| formula | space group | system | functional | remark | result | expt. |
|---|---|---|---|---|---|---|
| Fe3C-type Pd₃Si | - | - | LAK | - | mean atomic volume 15 Å³/atom | - |
| Ga₂Sn₂S₅ | Pna2₁ | - | rev-vdW-DF2 | - | formation energy -0.6 eV per atom | - |
| CsCl-type ZrCo | - | - | r²SCAN0 | - | magnetic moment 0.5 Bohr magnetons per atom | - |
| cubic Laves phase LaIr₂ | - | - | r²SCAN+rVV10 | - | E_coh 7.24 eV per atom | - |
| LaAgSb₂ | P4/nmm | - | r²SCAN+rVV10 | - | a-axis lattice constant 4.388 angstrom; c-axis lattice parameter 10.976 angstrom | a = 4.391, c = 10.848 Å (tetragonal ZrCuSi2-type, powder XRD) |
| orthorhombic perovskite SrPbO₃ | - | - | r²SCAN+D3 | - | a-axis lattice constant 5.994 angstrom; b-axis lattice constant 8.327 angstrom; c-axis lattice parameter 5.856 angstrom | a = 5.951 Å (powder X-ray diffraction, on the paper's own axes) |
| KAg₂SbS₄ | I4̄2m | - | LDA | - | formation energy -0.4 eV per atom | - |
| K₃B₆O₁₀Br | R3m | - | r²SCAN0 | - | a-axis lattice constant 10.063 angstrom; c-axis lattice parameter 8.826 angstrom | a = 10.115, c = 8.859 Å (single crystal) |
| MnP-type PdGe | - | - | PBE | - | formation energy -0.5 eV per atom | - |
| ZnB12O14(OH)10 | P21/c | on the r2SCAN+rVV10 structure | r²SCAN0 | - | computed energy band gap 9.0 eV | - |
| huebnerite MnWO₄ | - | - | PBE | of the electrons alone, at long wavelengths | optical refractive index 2.77; birefringence Δn 0.362 | refractive index 2.22 (huebnerite, at 589 nm), size of the birefringence 0.13 (hübnerite, single crystal, at 589 nm) |
| YbCl₂ | Pbca | - | BLYP | - | formation energy -2.3 eV per atom | formation enthalpy -800 kJ/mol (298 K) |